Co6Al19 [C2/m], (100) surface, no spin
functional: r²SCAN
γ_surf: 1.4 J/m2

zinc-blende beryllium sulfide [F-43m, #216]
functional: r2SCAN+rVV10
crystallographic density D_x: 2.37 g cm⁻³
decomposition energy ΔE_d (compound minus competing phases): -1241 meV/atom
cohesive energy of the solid: 4.71 eV atom⁻¹
experiment: density = 2.36 g/cm³ (ZnS type), cohesive energy = 199.7 kcal/mol

μ-Mo6Co7
functional: PBEsol
V/N: 12 A^3/atom
experiment: volume = 12.90 Å³/atom (diffraction)

tetragonal lithium aluminum disulfide [I-42d, #122]
functional: HSE06
net magnetic moment μ: 0.0 Bohr magnetons per atom